Calculations on orthorhombic PbZrS3 [#62] with r2SCAN (remark: without LO-TO splitting) yield a top zone-centre optical mode of 335 cm⁻¹.

Calculations on orthorhombic silver sulfocyanide with r2SCAN (remark: without LO-TO splitting) yield a top zone-centre optical mode of 2177 cm⁻¹. When AgSCN (C2/c) is measured, the highest zone-centre phonon is 2150 cm⁻¹ (powder, Raman).